DFT results

* MnZn3 (Pm-3m): SevenNet-l3i5 (machine-learned potential) (remark: not the ground state) shear modulus (Hill average) 24.91 GPa, Young's modulus (Hill average) 69.02 GPa, elastic constant C11 115.1 GPa, elastic constant C12 93.44 GPa, elastic constant C44 43.04 GPa, Poisson's ratio (Hill average) 0.386
* Na2ZnSnO4 (P-1, #2): DFT (LDA) volume 10.9 Å³/atom
* Ge2TaAsTe5 (P3m1, #156): optB88-vdW density of states within about 0.2 eV of the Fermi level 0.659 states/eV per atom
* V3Se4 (C2/m, #12): DFT (r2SCAN) density of states within about 0.2 eV of the Fermi level 0.357 states/eV per atom, spin polarisation near the Fermi level 38.96 %, largest spin moment on one atom 1.984 μB
* InGa2N3 (P63mc): GFN1-xTB (tight binding) elastic constant C44 34.43 GPa, Poisson's ratio (Hill average) 0.299, Vickers hardness (empirical estimate) 6.361 GPa, longitudinal speed of sound in a polycrystal 5.055 km/s, transverse speed of sound in a polycrystal 2.709 km/s, elastic Debye temperature 371.2 K
* Au2GeS3 (Cc): r2SCAN+rVV10 hole mass (harmonic mean over directions) 0.353 m_e
* HfSi2O6 (C222, #21), +5.4% shear strain between [100] and [010]: DFT (LDA) mean distance to the nearest neighbour 1.647 Å, shortest distance from Hf to its first shell of neighbours 1.908 Å, longest distance from Hf to its first shell of neighbours 1.927 Å
* BaSiN2 (R3m, #160): rSCAN computed smallest direct gap 1.451 eV; vs experiment: BaSiN2 (Cmce): optical gap 4.1 eV (roughly, at an unstated temperature)
* ScBiO3 (Cm): DFT-PBEsol computed smallest direct gap 2.615 eV
* Sr2HfZrO6 (P4/m, #83): B3LYP computed band gap 5.39 eV
* In2AlP2Sb (I-4m2, #119): DFT-PBE bulk modulus 56 GPa
* In4PBi3 (Amm2, #38), +0.5% uniaxial strain along [010]: DFT (LDA) volume 26.3 Å³/atom
* Si3Ge7C2 (Cm, #8): PET-OMAD-S (machine-learned potential) energy of formation 0.35 eV/atom
* PbSnO2 (Pma2, #28), +2% biaxial strain in the (001) plane: DFT (LDA) hole mass (harmonic mean over directions) 1.167 m_e, energy relative to the unstrained cell 5.110 meV/atom, mean in-plane stress, positive in tension 2.207 GPa
* InScY4N6 (P-6m2, #187): rVV10 (remark: doubtful: it includes the strain energy of another functional's geometry) energy of formation -1.43 eV/atom
* Ca3Ag3PAs2 (P-6, #174), +2.4% biaxial strain in the (0001) plane: DFT-PBEsol volume 20.7 Å³/atom